First-principles data

lanthanum iron aluminum oxide (La2FeAlO6) [#148]
functional: DFT-PBEsol
remark: doubtful
density of states within about 0.2 eV of the Fermi energy: 0.502 states/eV per atom
electron spin polarization in an energy window around EF: -100 %

RbPb2AsBr2 [#187]
functional: DFT-PBEsol
incompressibility: 30 GPa

Li2SrSnS4 [I-42m], at 3 GPa
functional: optB88-vdW
conduction-band effective mass: 0.76 mₑ

beta-Si3N4
functional: DFT-PBEsol
incompressibility: 242 GPa
observed: bulk modulus = 220 GPa (β, ceramic, isotropic polycrystal)

molybdenum sulfide (MoS2), free-standing 2D crystal, uniaxial ΔL/L0 = +1.5% along the in-plane direction orthogonal to a shortest lattice vector
functional: SevenNet-l3i5 (machine-learned potential)
energy relative to the unstrained structure: 1.851 meV atom⁻¹
2D uniaxial stress σ (positive in tension): 1.345 N/m

palladium bismuth aluminum chloride (Pd3Bi2AlCl2) [#119], pressurized to 1 GPa
functional: rev-vdW-DF2
density of states within about 0.2 eV of the Fermi energy: 0.313 states/eV per atom

strontium magnesium osmium oxide (Sr2MgOsO6) [#225], +2.25% shear, axes [110] and [001]
functional: PET-OMat-S (machine-learned potential)
energy relative to the unstrained structure: 1.399 meV atom⁻¹
shear stress: 1.579 GPa

Na3ClI2 [P-3m1]
functional: PBE+D3
hole conductivity effective mass (directional harmonic mean): 0.818 mₑ

Zn2SeS [#186]
functional: DFT-PBE
V/N: 22.0 Å³ per atom

vanadium tungsten oxide (VWO5) [#107], pressurized to 12 GPa
functional: DFT-PBE
V/N: 15.5 Å³ per atom

Sn2Pt2S7Se [#8]
functional: DFT-PBE
V/N: 23.4 Å³ per atom

Si7C6Ge [R3m], at 1 GPa
functional: r²SCAN+rVV10
remark: doubtful: the k-mesh, or the interpolation on it, may be too coarse
V/N: 11.7 Å³ per atom

tin lead silicide (Sn2PbSi) [#11], keeping the Sn2GeSi lattice
functional: MACE-MPA-0 (machine-learned potential)
lowest zone-centre optic mode frequency (negative when imaginary): 18.21 1/cm

Pd2Ni2GeSi3 [Pm], +1.5% uniaxial strain along [001]
functional: DFT-PBE
V/N: 14.1 Å³ per atom

tungsten molybdenum selenide (WMoSe4), free-standing 2D crystal, biaxially strained in plane by +1%
functional: DFT-PBEsol
ionization energy: 5.29 eV

hafnium rhodium germanide (HfRhGe) [#189], uniaxial [0001] strain of +2%, laterally clamped
functional: DFT-PBE
density of states within about 0.2 eV of the Fermi energy: 0.644 states/eV per atom
energy relative to the unstrained structure: 4.698 meV atom⁻¹
uniaxial stress (tension positive): 4.540 GPa

lithium vanadium hydride (LiVH4) [#109]
functional: DFT (r2SCAN)
remark: not the ground state; doubtful: it includes the strain energy of another functional's geometry
formation enthalpy: -0.07 eV atom⁻¹

Bi2Te2Se, free-standing 2D crystal, biaxially strained in plane by -0.8%
functional: DFT-PBEsol
remark: doubtful: the k-points may have missed a band edge, or a crossing of bands
ionization energy: 5.34 eV

CuInSSe [#24]
functional: DFT-PBE
V/N: 23.6 Å³ per atom

WN [I4/mmm], -1.2% biaxial strain in the (001) plane
functional: DFT (LDA)
V/N: 11.3 Å³ per atom
observed: unstrained WN (P-6m2): volume = 10.23 Å³/atom (diffraction)

scandium silver copper chloride (Sc2AgCuCl8) [#81]
functional: DFT-PBEsol
V/N: 27.4 Å³ per atom

iron cobalt fluoride (FeCoF4) [#65]
functional: vdW-DF-C09
maximum spin magnetic moment on a single atom: 3.732 μ_B

SnGeSe2, free-standing 2D crystal, biaxially strained in plane by +4.5%
functional: rev-vdW-DF2
energy relative to the unstrained structure: 22.76 meV atom⁻¹
average in-plane stress (tensile positive): 3.256 N/m

GaBSb2 [#115]
functional: PET-OMAD-S (machine-learned potential)
C44: 48.07 GPa
νH: 0.267
Vickers hardness HV from an empirical formula: 5.765 GPa
longitudinal wave speed cL in a polycrystal: 4.505 km s⁻¹
polycrystalline transverse sound velocity: 2.539 km s⁻¹
Debye characteristic temperature from elastic data: 296.9 K

galena (PbS) [Fm-3m]
functional: DFT (r2SCAN)
νH: 0.266
longitudinal wave speed cL in a polycrystal: 3.686 km s⁻¹
polycrystalline transverse sound velocity: 2.082 km s⁻¹
Debye characteristic temperature from elastic data: 230.8 K
observed: Poisson's ratio = 0.27 (polycrystal, PECS sintered), longitudinal speed of sound = 3.649 km/s (295 K, Voigt-Reuss-Hill average of measured elastic constants), transverse speed of sound = 1840 m/s, or 1.84 km/s (cubic, 298 K), Debye temperature = 229 K (rock salt, 300 K)

yttrium lutetium aluminum nitride (YLu2AlN4) [#160]
functional: DFT (r2SCAN)
formation enthalpy: -1.74 eV atom⁻¹

Cd2Zn3S4Se [#160]
functional: DFT-PBEsol
formation enthalpy: -0.68 eV atom⁻¹

niobium vanadium oxide (Nb3VO8) [#65]
functional: PET-OMat-S (machine-learned potential)
incompressibility: 183 GPa

strontium titanium niobium oxide (Sr2TiNbO6) [#87]
functional: SevenNet-0 (machine-learned potential)
V/N: 12.9 Å³ per atom

Ge2Bi2Te5 [#8], -0.8% biaxial strain parallel to (001)
functional: DFT-PBE
a: 13.72 angstrom
b: 6.147 angstrom
cell length c: 9.724 angstrom
calculated density: 6.689 g/cm³
mean nearest-neighbor separation: 2.877 angstrom
shortest bond length from Ge to its first coordination sphere: 2.747 angstrom
observed: unstrained Ge2Bi2Te5 (trigonal, P-3m1): density = 7.17 g/cm³ (293 K, from X-ray cell)

intermetallic HfTaPtZn [#99]
functional: DFT (r2SCAN)
density of states within about 0.2 eV of the Fermi energy: 0.808 states/eV per atom
⟨vF⟩: 4.122 10⁵ m/s

intermetallic ScVMo2 [#10], +3% biaxial strain parallel to (010)
functional: revPBE
V/N: 17.0 Å³ per atom